Computed values

r2SCAN+rVV10 run on Sc2InN3 (I4/mmm), +0.75% biaxial strain in the (001) plane (remark: doubtful) finished: mh* (harmonic average over directions) = 0.397 mₑ
PBE run on tetragonal Cd2BeSeTe2 (I-4m2, No. 119) finished: mh* (harmonic average over directions) = 0.219 mₑ
PBE run on Ba4TeSe3 (Pm-3m) finished: mh* (harmonic average over directions) = 0.353 mₑ
PBEsol run on Li3Sb (Fm-3m) finished: mh* (harmonic average over directions) = 0.277 mₑ
PBE+D3(BJ) run on gallium phosphide, -1.2% equibiaxial strain in (001) finished: mh* (harmonic average over directions) = 0.210 mₑ, strain energy Es = 2.659 meV per atom, average in-plane normal stress (+ tensile, − compressive) = -1.681 GPa; vs expt.: unstrained GaP (zincblende, F-43m): hole mass 0.5 m_e (300 K)
rev-vdW-DF2 run on rhombohedral AlBNAs (R3m, No. 160) finished: mh* (harmonic average over directions) = 0.310 mₑ, shear modulus (VRH average) = 103.7 GPa, polycrystalline Young's modulus (Hill) = 252.2 GPa, elastic constant C11 = 331.5 GPa, elastic constant C12 = 67.60 GPa
LDA run on cubic Ba2ClF3 (Pn-3m, No. 224) (remark: doubtful) finished: mh* (harmonic average over directions) = 2.461 mₑ
LDA run on BeZnS2 (P-4m2), -1.2% uniaxial strain along [100] finished: mh* (harmonic average over directions) = 0.424 mₑ, strain energy Es = 1.021 meV per atom, uniaxial stress σ (positive in tension) = -1.604 GPa
PBEsol run on ScInAl2N4 (R3m) finished: mh* (harmonic average over directions) = 0.697 mₑ
LDA run on CuAu-ordered GaAlN2 finished: mh* (harmonic average over directions) = 0.546 mₑ
rSCAN run on TiNiGe half-Heusler finished: mh* (harmonic average over directions) = 0.811 mₑ, shear modulus (VRH average) = 94.53 GPa, polycrystalline Young's modulus (Hill) = 237.3 GPa, elastic constant C11 = 270.7 GPa, elastic constant C12 = 107.2 GPa
PBE+D4 run on cadmium telluride finished: mh* (harmonic average over directions) = 0.151 mₑ; vs expt.: hole mass 0.63 m_e (zincblende, 300 K)
PBEsol run on tetragonal GeS2 (I-42d) finished: mh* (harmonic average over directions) = 0.579 mₑ
revPBE+D3(BJ) run on ZnO (F-43m), at 3 GPa finished: mh* (harmonic average over directions) = 0.422 mₑ; vs expt.: ZnO (wurtzite, P63mc) at ambient pressure: hole mass 0.59 m_e (single value)
revPBE run on trigonal HfSiC2 (P3m1, No. 156), -1.6% equibiaxial strain in (0001) finished: mh* (harmonic average over directions) = 0.543 mₑ, strain energy Es = 5.622 meV per atom, average in-plane normal stress (+ tensile, − compressive) = -4.204 GPa
LDA run on B2 cesium iodide finished: mh* (harmonic average over directions) = 0.756 mₑ
PBE run on aluminum nitride, -2% equibiaxial strain in (0001) finished: mh* (harmonic average over directions) = 0.862 mₑ, strain energy Es = 12.68 meV per atom, average in-plane normal stress (+ tensile, − compressive) = -9.750 GPa
PBEsol run on 3C-silicon carbide (F-43m, No. 216), +0.5% equibiaxial strain in (001) finished: mh* (harmonic average over directions) = 0.486 mₑ, strain energy Es = 0.527 meV per atom, average in-plane normal stress (+ tensile, − compressive) = 2.113 GPa; vs expt.: unstrained SiC (3C, F-43m): hole mass 0.45 m_e
revPBE run on chalcopyrite-type LiPN2, under 20 GPa pressure finished: mh* (harmonic average over directions) = 1.287 mₑ
WC run on tetragonal BaO2 (I4/mmm), at 10 GPa finished: mh* (harmonic average over directions) = 2.572 mₑ
PBEsol run on hexagonal zinc sulphide finished: mh* (harmonic average over directions) = 0.426 mₑ, shear modulus (VRH average) = 33.87 GPa, polycrystalline Young's modulus (Hill) = 88.98 GPa, elastic constant C11 = 127.0 GPa, elastic constant C12 = 60.68 GPa; vs expt.: hole mass 1.4 m_e (along c, top), shear modulus 33.3 GPa (single crystal), Young's modulus 87.3 GPa (single crystal), C11 131.2 GPa, C12 66.3 GPa
LDA+SOC run on rhombohedral InBPSb (R3m, No. 160), (0001) in-plane biaxial strain of +3%, no out-of-plane cell relaxation (remark: doubtful: the gap is so narrow that the bands may be inverted) finished: mh* (harmonic average over directions) = 0.085 mₑ
PBE run on rock-salt potassium iodide finished: mh* (harmonic average over directions) = 1.128 mₑ
PBEsol run on tetragonal Sc2AlN3 (I4/mmm, No. 139), uniaxial [001] strain of +3% (remark: doubtful: the gap is so narrow that the bands may be inverted) finished: mh* (harmonic average over directions) = 0.327 mₑ